At the PBEsol level, Ni5Y in P6/mmm shows a ΔH_f of -0.31 eV per atom. Measurements on it find a formation enthalpy of -204.6 kJ/mol (298 K, experimental value quoted from Pasturel et al.).
According to PBE, fluorite TiO2 in Fm-3m has a ΔH_f of -2.77 eV per atom. Measurements on TiO2 (rutile, P42/mnm) find a formation enthalpy of -945 kJ/mol (298.15 K).